r²SCAN+rVV10 run on SnPt2Sc2 [P4/mbm] finished: average volume per atom = 19 Å³/atom
r2SCAN run on Pt3Ni3Ti2 [P6_3/mmc] finished: average volume per atom = 13 Å³/atom
r2SCAN run on niobium oxide phosphate [Imm2] finished: average volume per atom = 12 Å³/atom [observed: NbO(PO4) (P4/n): volume = 11.97 Å³/atom (diffraction)]
r2SCAN run on LuNiIrB2 [I-4m2] finished: average volume per atom = 12 Å³/atom
r2SCAN run on Pt2MgSi [P-6m2] finished: average volume per atom = 17 Å³/atom
r2SCAN run on KHoTi2O6 [C2/m] finished: average volume per atom = 11 Å³/atom
r²SCAN+rVV10 run on K2SiAs2 [Ibam] finished: average volume per atom = 29 Å³/atom
r²SCAN+rVV10 run on Hf2GeTe2 [R3m] finished: average volume per atom = 26 Å³/atom
r²SCAN+rVV10 run on CuLuPbS3 [Cmcm] finished: average volume per atom = 21 Å³/atom
vdW-DF-cx run on SrSeBr [P21/c] finished: average volume per atom = 28 Å³/atom
r2SCAN run on Na2CsHSe2 [I4mm] finished: average volume per atom = 27 Å³/atom
r2SCAN run on Ni3Rb2Se4 [Fmmm] finished: average volume per atom = 25 Å³/atom
r2SCAN run on CuLiH3 [Pm-3m] finished: average volume per atom = 7 Å³/atom
PBEsol run on Mg17Sr2 [R-3m] finished: average volume per atom = 25 Å³/atom [observed: Mg17Sr2 (P63/mmc): volume = 26.19 Å³/atom (diffraction)]
r2SCAN run on NaTaS2 [P63mc] finished: average volume per atom = 18 Å³/atom
PBE+D3 run on NbTaO5 [Pmn2_1] finished: average volume per atom = 14 Å³/atom